| formula | space group | system | theory | remark | result | lab value |
|---|---|---|---|---|---|---|
| tetragonal Hf2VSi2 | P4/mbm | - | PBEsol+DMFT | - | largest long-lived d-shell local moment in the paramagnetic state 0.400 Bohr magnetons; max. instantaneous d moment 1.924 Bohr magnetons; quasi-particle mass in units of the bare band mass 1.265 | - |
| tetragonal BaTiO3 | P4mm | -2.4% uniaxial strain along [110] | rigid-ion Morse (force field) | doubtful | cell volume per atom 12.7 A^3/atom | unstrained BaTiO3 (P4mm): volume = 12.81 Å³/atom (298 K, diffraction) |
| BaSrMnVO6 | F-43m | - | GGA-PBEsol | - | electronic DOS in a window of about ±0.2 eV centered on the Fermi energy 0.231 states/eV per atom; near-EF spin polarization -52.30 %; largest on-site spin moment 2.060 Bohr magnetons | - |
| tetragonal potassium hexabromoplatinate | P4/mnc | under biaxial strain of +0.75% in the (001) plane | GGA-PBEsol | - | perpendicular strain ε⊥ along the (001) normal -0.748 % | - |